Calculated properties

| Compound | Space group | Theory | Result | measured |
|---|---|---|---|---|
| orthorhombic RbKPtS2 (rubidium potassium platinum sulfide) | Imm2 | r²SCAN+rVV10 shifted to the HSE06 gap | theoretical absorption edge offset above Eg 0.72 eV; threshold energy for direct absorption of 10 per micrometer 3.53 eV; direct absorption coefficient at 589 nm 0.00 per μm; photovoltaic efficiency limit of a 0.5 μm film from direct optical transitions 2.3 % | - |
| CaBi3O6 | R-3 | r2SCAN | electric field gradient Vzz at Bi 25.5 ×10²¹ V/m²; EFG asymmetry (Bi) 0.31; modulus of the bismuth nuclear quadrupole coupling e²Qq/h 261 MHz; position of the highest-frequency peak in the bismuth NQR spectrum 43.1 MHz | - |
| monoclinic CuMn5O16P4 | P21 | r²SCAN+U | effective mass of electrons 3.70 m_e | - |
| Ca3Pt3Al | Cmcm | r2SCAN | lightness in the CIE L*a*b* color space 73; a* value 7; CIELAB b* 10; C*ab 13 | - |
| La4CuAl3 | P4/mmm | r2SCAN | interband imaginary permittivity ε″ at 3 eV 10; interband imaginary permittivity ε″ at 5 eV 5.8 | - |
| stannite-type copper magnesium tin sulfide | - | r²SCAN shifted to the HSE06 gap | theoretical absorption edge offset above Eg 0.03 eV; threshold energy for direct absorption of 10 per micrometer 2.41 eV; direct absorption coefficient at 589 nm 6.4 per μm; photovoltaic efficiency limit of a 0.5 μm film from direct optical transitions 30.8 % | - |
| AuSbS2 | C2/c | r²SCAN+rVV10 | Pugh's ratio B/G 2.15; compressional wave velocity 2.11 km/s; shear wave velocity 1.13 km/s; average acoustic velocity 1.26 km/s; characteristic Debye temperature Θ 129 K; κ_min 0.28 W/(m K) | - |
| monoclinic intermetallic Hf2Ti3Fe2 | C2/m | r2SCAN | abs(m_spin) on Fe (SOC) 1.15 μB | - |
| tetragonal intermetallic YPd2Cu | I4/mmm | r2SCAN | yttrium 4d occupation number per atom 2.1; yttrium 4d band centre (filled states only, Fermi level at zero) -2.91 eV; palladium 4d occupation number per atom 9.3; palladium 4d band centre (filled states only, Fermi level at zero) -3.12 eV; copper 3d occupation number per atom 9.8; copper 3d band centre (filled states only, Fermi level at zero) -2.66 eV | - |
| NaCuScTe3 | P21/m | r²SCAN+rVV10 | interband imaginary permittivity ε″ at 3 eV 4.4; interband imaginary permittivity ε″ at 5 eV 8.0 | - |
| rhombohedral intermetallic Sr2LaMg2In2 | R-3m | r2SCAN | avg. Bader charge (Sr) 1.04 e; avg. Bader charge (La) 1.11 e; avg. Bader charge (Mg) 1.17 e; avg. Bader charge (In) -2.77 e | - |
| monoclinic Br2EuH6N2 | C2/m | r²SCAN+rVV10 | magnetisation μ0M 0.45 T | - |
| monoclinic K2Pa2PuSe6 (potassium protactinium plutonium selenide) | C2/m | r²SCAN+rVV10 | abs(m_spin) on Pa (SOC) 1.03 μB; abs(m_spin) on Pu (SOC) 4.91 μB; net μ_spin (SOC) 7.69 μB per formula unit | - |
| orthorhombic H4I3NPb | Pnma | r²SCAN+rVV10 | mean atomic volume 23.3 Å^3/atom | volume 23.46 Å³/atom (293 K, diffraction) |
| C15 HfZn2 | - | r2SCAN | reflectivity for light of wavelength 450 nm 43 %; reflectivity for light of wavelength 550 nm 55 %; reflectivity for light of wavelength 633 nm 59 %; reflectivity for light of wavelength 650 nm 59 % | - |
| monoclinic Ca2IrSb2 (calcium iridium antimonide) | C2/m | r²SCAN+rVV10 | ħω_p (intraband, unscreened) 2.96 eV; lowest unscreened intraband plasma energy over electric-field directions 1.94 eV; lowest plasmon excitation energy 14.20 eV; solar absorptivity of the opaque material 55 %; luminous transmittance of a 10 nm thick film 36 %; width of the hyperbolic region 0.00 eV | - |